Computed values

At the PBE level, monoclinic AgCuGeS₃ in Cm, No. 8 shows a density of 4.502 g/cc, an avg. NN distance r_NN of 2.314 Å, a lattice constant a of 12.84 Å, a b-axis length of 3.865 Å, a lattice parameter c of 5.616 Å and a conventional-cell β of 115.8 degrees. At the PBEsol level, cubic Hf (hafnium) in Fm-3m, No. 225 (remark: doubtful) shows a density of 13.78 g/cc, an avg. NN distance r_NN of 3.122 Å, a lattice constant a of 4.415 Å and an average nearest-neighbor distance at the 12-coordinate Hf site of 3.122 Å. When Hf (hcp, P63/mmc) is measured, the density is 13.31 g/cm³. According to PBE, NiO in Fm-3m (+1.6% biaxial strain in the (110) plane) (remark: not the ground state) has a density of 6.535 g/cc, an avg. NN distance r_NN of 2.106 Å, a shortest Ni–X distance (X in the first shell) of 2.106 Å and a longest Ni–neighbour distance in the first coordination sphere of 2.142 Å. Measurements on unstrained NiO (bunsenite, Fm-3m) find a density of 6.898 g/cm³. According to PBE, antifluorite Rb2Te in Fm-3m has a density of 3.112 g/cc, an avg. NN distance r_NN of 3.726 Å, a lattice constant a of 8.605 Å and an average nearest-neighbor distance at the 4-coordinate Rb site of 3.726 Å. When Rb2Te (Fm-3m) is measured, a = 8.49 Å (powder). When Rb2Te (phase not stated) is measured, the density is 3.62 g/cm³ (pycnometric). According to PBEsol, tetragonal CGePb₂ in P-4m2, No. 115 has a density of 8.378 g/cc, an avg. NN distance r_NN of 2.452 Å, a lattice constant a of 3.986 Å, a lattice parameter c of 6.227 Å and an average nearest-neighbor distance at the 2-coordinate Pb site of 2.365 Å. According to PBE, orthorhombic NbO₄Ti in Cmmm, No. 65 has a density of 4.997 g/cc, an avg. NN distance r_NN of 2.003 Å, a lattice constant a of 6.682 Å, a b-axis length of 6.824 Å, a lattice parameter c of 2.984 Å and an average nearest-neighbor distance at the 6-coordinate Ti site of 1.996 Å. According to PBEsol, 4H-zinc sulfide has a density of 4.204 g/cc, an avg. NN distance r_NN of 2.320 Å, a lattice constant a of 3.787 Å, a lattice parameter c of 12.40 Å and a minimum pair distance r_min around Zn sites of 2.319 Å. In experiments on ZnS (P63mc), a = 3.814, c = 12.46 Å (4H). In experiments on ZnS (phase not stated), the density is 4 g/cm³ (pigment). According to PBEsol, orthorhombic NbO₄W in Cmmm, No. 65 has a density of 8.321 g/cc, an avg. NN distance r_NN of 1.992 Å, a lattice constant a of 6.988 Å, a b-axis length of 7.040 Å, a lattice parameter c of 2.765 Å and an average nearest-neighbor distance at the 6-coordinate W site of 2.007 Å. According to LDA, trigonal Al₂InP₃ in P3m1, No. 156 has a density of 3.349 g/cc, an avg. NN distance r_NN of 2.377 Å, a lattice constant a of 3.939 Å, a lattice parameter c of 9.658 Å and an average nearest-neighbor distance at the 4-coordinate P site of 2.414 Å. According to r²SCAN, tetragonal CaCdHg₆S₈ in P-42m, No. 111 has a density of 6.278 g/cc, an avg. NN distance r_NN of 2.574 Å, a lattice constant a of 5.971 Å, a lattice parameter c of 11.96 Å and an average nearest-neighbor distance at the 4-coordinate Hg site of 2.575 Å. According to PBEsol, B2 FeTi has a density of 6.933 g/cc, an avg. NN distance r_NN of 2.527 Å, a lattice constant a of 2.918 Å and an average nearest-neighbor distance at the 8-coordinate Fe site of 2.527 Å. Experimentally, it has a density of 6.5 g/cm³ (298 K, as-cast) and a = 2.977 Å (CsCl structure, 298 K). At the PBE level, FeAl2O4 in Fd-3m (+2% uniaxial strain along [110]) shows a density of 4.147 g/cc, an avg. NN distance r_NN of 1.937 Å, a shortest Al–X distance (X in the first shell) of 1.924 Å, a longest Al–neighbour distance in the first coordination sphere of 1.954 Å and an average lateral strain of -0.643 %. As measured, unstrained FeAl2O4 (spinel, Fd-3m) has a density of 4.28 g/cm³ (298 K, X-ray).